First-principles data

- LaBiIn2O6 (space group Pmn21, #31): HSE06 theoretical direct band gap 4.02 eV, theoretical electronic band gap Eg with SOC included 3.67 eV, mass density 8.09 g/cc, formation energy with respect to competing phases 60 meV per atom
- Tl3In(SO4)4F4 (space group P-1): r2SCAN+rVV10 compression modulus 40 GPa
- Nd3CuO6 (space group P2/m, #10): r²SCAN modulus of rigidity 50 GPa, Young's modulus 133 GPa
- YCu6Al6 (space group Immm, #71): r²SCAN modulus of rigidity 85 GPa, Young's modulus 208 GPa
- monoclinic Cu2SiS3: r2SCAN+rVV10 magnetic moment 0.00 μB per atom
- Hf2TiO6 (space group P21/c, #14): r2SCAN+U formation energy from the elements -3.67 eV/atom
- Sr2Ti6O13 (space group C2/m, #12): r2SCAN+U+rVV10 formation energy from the elements -3.33 eV/atom
- B5CN4 (space group Pmma): r²SCAN compression modulus 372 GPa
- Sr2Hf3N5 (space group R-3m, #166): r²SCAN γ (most stable face and termination) 1.09 J m-2, electron work function for the energetically most favorable surface orientation and termination 3.26 eV
- Dy15AsO24 (space group P1, #1): r²SCAN single-particle level of the hole polaron measured from the VBM 2.31 eV, self-trapping energy for holes 0.97 eV
- Ba2Nb4O7 (space group I4/mmm, #139): r²SCAN (remark: the magnetic order is undecided) magnetic moment 0.02 μB per atom
- copper iodide (CuI) (space group Pnma, #62), H in an interstitial position: the study of a defect (r2SCAN, against HSE06's band edges) defect formation energy for a midgap Fermi level, minimized over the allowed atomic chemical potentials 1.77 eV
- CuHgI3 (space group C2221, #20): HSE06 theoretical bandgap energy 1.81 eV
- RaHfN2 (space group Pbca, #61): a fit to the RPA's screening (on r2SCAN's bands) range-separation parameter μ 1.31 Å⁻¹
- Ag2SnTeSe2 (space group Cmc21): r2SCAN+rVV10 compression modulus 47 GPa
- TiNiAl(101) slab (space group Imma, #74): r²SCAN specific surface energy 1.97 J m-2
- PdBi (space group P4/nmm, #129): optB86b-vdW cell volume per atom 23.9 Å³/atom; vs measured: PdBi (P63/mmc): volume = 22.04 Å³/atom (diffraction)
- ErIr2Al3(21-30) slab (space group P6/mmm, #191): r²SCAN specific surface energy 1.75 J m-2
- AgCd2GaS4 (space group Pmn21, #31): HSE06 theoretical bandgap energy 2.23 eV; vs measured: optical gap = 2.15 eV (orthorhombic, 300 K)
- Mg2TaN3 (space group P21/c, #14): DD-r2SCANH with spin-orbit coupling theoretical bandgap energy 2.52 eV
- Pd2S (space group P-3m1, #164): r²SCAN mass density 8.62 g/cc, formation energy with respect to competing phases 152 meV per atom, cohesive energy of the solid 3.90 eV/atom, Fermi-level density of states 0.65 per eV per atom
- ilmenite-type zinc metatitanate (space group R-3, #148), ion: Mn2+: r2SCAN+U, scaled to measurement Eem(Mn²⁺) from r²SCAN+U 1.74 eV
- FeIrAl2 (space group Fm-3m, #225): r²SCAN mass density 9.87 g/cc, cohesive energy of the solid 5.38 eV/atom, Fermi-level density of states 0.572 per eV per atom
- TaIrGe (space group F-43m): r²SCAN formation energy from the elements -0.70 eV/atom